First-principles data

1. rutile-type manganese(II) fluoride, DFT+U geometry obtained with the r2SCAN functional: r2SCAN+U with independent particles and G0W0's gap, at 589 nm n 1.47, linear birefringence 0.0202; vs experiment: refractive index = 1.476 (rutile, single crystal), size of the birefringence = 0.029 (at 632 nm)
2. antifluorite sodium selenide (Fm$\bar{3}$m, No. 225): B3LYP theoretical energy band gap 3.3 eV
3. C15 YFe$_2$ (Fd$\bar{3}$m, No. 227): revPBE magnetic moment 1.2 Bohr magnetons per atom; vs experiment: saturation moment per atom = 0.9333 μB
4. FeB-type hafnium monosilicide (Pnma, No. 62): PET-OMat (a learned potential that was trained on PBE), at its own relaxed structure and not DFT's formation energy per atom -0.8 eV/atom; vs experiment: formation enthalpy = -34 kcal/mol (298 K, listed as formation energy)
5. rock-salt CaO (Fm-3m): revTPSS bulk modulus K 110 GPa; vs experiment: bulk modulus = 112.5 GPa (rock salt, single crystal, 298 K, adiabatic, ultrasonic pulse)
6. T′-Nd2CuO4 (I4/mmm): optB88-vdW (remark: 4f moments left out) magnetic moment 0.0 Bohr magnetons per atom
7. Cs$_2$SnP$_2$Se$_6$ (P2$_1$/c, No. 14), at the r2SCAN+rVV10 geometry: r2SCAN+rVV10 with independent particles and HSE06's gap, where absorption reaches 1 per μm theoretical E$_g$,opt 2.79 eV; vs experiment: band gap = 2.06 eV (monoclinic)
8. orthorhombic dysprosium orthoferrite: r2SCANh atomic volume 11 A^3/atom; vs experiment: volume = 11.31 Å³/atom (293 K, diffraction)